Computed values

Within DFT-PBEsol, In$_{5}$NP$_{4}$ [R3m] (-3% uniaxial strain along [0001]) (remark: without LO-TO splitting) is found to have a top optical phonon of 505 cm⁻¹. AlB2-type ScZn$_{2}$ (-3% biaxial strain in the (0001) plane, other dimensions held) was studied in PET-OMat-S (machine-learned potential) (remark: without LO-TO splitting), where its top optical phonon equals 247 cm⁻¹. Within PET-OMat-S (machine-learned potential), ordered W$_{0.75}$Mo$_{0.25}$C [Pmm2] (remark: without LO-TO splitting) is found to have a top optical phonon of 753 cm⁻¹. Within HSE06+D3, monoclinic As$_{2}$Te$_{3}$ (-1% biaxial strain in the (001) plane) (remark: without LO-TO splitting) is found to have a top optical phonon of 215 cm⁻¹. Experiment gives unstrained As2Te3 (alpha, monoclinic, C2/m) a highest zone-centre phonon of 200 cm⁻¹ (powder, 300 K, Raman spectroscopy). ordered Cd$_{0.6}$Zn$_{0.4}$Se$_{0.4}$Te$_{0.6}$ [Imm2] (-1% biaxial strain in the (010) plane) was studied in PET-OMat-S (machine-learned potential) (remark: without LO-TO splitting), where its top optical phonon equals 190 cm⁻¹. Within r2SCAN+rVV10, CoC2N2S2 [C2/m] (at 2 GPa) (remark: without LO-TO splitting) is found to have a top optical phonon of 2182 cm⁻¹. MoCu2Ni [P4/mmm] (on the lattice of MoRu2Ni) was studied in hybrid DFT (HSE06) (remark: without LO-TO splitting), where its top optical phonon equals 250 cm⁻¹. Sc2SiGeSe6 [R3] (-4.5% biaxial strain in the (0001) plane) was studied in DFT (LDA) (remark: without LO-TO splitting), where its top optical phonon equals 465 cm⁻¹. Within PET-OMAD-S (machine-learned potential), ordered Cu$_{2}$Al$_{0.5}$Ga$_{0.5}$S$_{3}$ [Cm] (+1.2% biaxial strain in the (001) plane) (remark: without LO-TO splitting) is found to have a top optical phonon of 422 cm⁻¹. Sn$_{2}$GeSi$_{9}$ [P3m1] (+2.4% uniaxial strain along [0001], other dimensions held) was studied in DFT (r2SCAN) (remark: without LO-TO splitting), where its top optical phonon equals 465 cm⁻¹. Ta2PdSi2 [Immm] was studied in hybrid DFT (HSE06) (remark: without LO-TO splitting), where its top optical phonon equals 506 cm⁻¹. Within DFT (r2SCAN), ZnAl [R-3m] (remark: without LO-TO splitting) is found to have a top optical phonon of 294 cm⁻¹.